Computed values

Task: estimate the PBEsol result for Ba3SrZr2Nb2O12 [I4mm, no. 107].
Answer: V/N 13.9 Å³ per atom

Q: What does PET-OMAD-S (machine-learned potential) give for K4P3Cl3 [Cm, no. 8] (remark: doubtful: it relaxed to a cell whose proportions differ from the given one's by over 8%)?
A: The V/N is 36.3 Å³ per atom.

Q: What does PBEsol give for CaPbHf2O6 [P4mm, no. 99]?
A: The V/N is 13.8 Å³ per atom.

Task: estimate the PBE result for HfGe2SiO8 [Immm, no. 71].
Answer: V/N 10.2 Å³ per atom

Q: What does PET-MAD-S 1.6 (machine-learned potential) give for LiNbO3-type magnesium metastannate (at 5 GPa)?
A: The V/N is 10.8 Å³ per atom.

Q: What does GFN1-xTB (tight binding) give for In3P2As [Pmn2_1, no. 31]?
A: The V/N is 27.0 Å³ per atom.

Q: What does MACE-MPA-0 (machine-learned potential) give for Ti2SiGe3 [C2221]?
A: The V/N is 15.5 Å³ per atom.

Task: estimate the SevenNet-l3i5 (machine-learned potential) result for Y2Sc3InN6 [P3m1, no. 156].
Answer: V/N 12.9 Å³ per atom

Q: What does PBE give for CsY2CAs [P4mm, no. 99] (+1% (001) biaxial strain)?
A: The V/N is 35.6 Å³ per atom.

In experiments on TiCo2 (Fd-3m), the volume is 12.55 Å³/atom (diffraction).
Task: estimate the PBE result for cubic Laves phase TiCo2.
Answer: V/N 12.2 Å³ per atom

As measured, HfO2 (Fm-3m) at ambient pressure has a volume of 11.15 Å³/atom (diffraction).
Task: estimate the PBEsol result for cubic hafnium dioxide (at 4 GPa).
Answer: V/N 10.4 Å³ per atom

Q: What does optB88-vdW give for In2AlAsSb2 [I-4m2]?
A: The V/N is 32.3 Å³ per atom.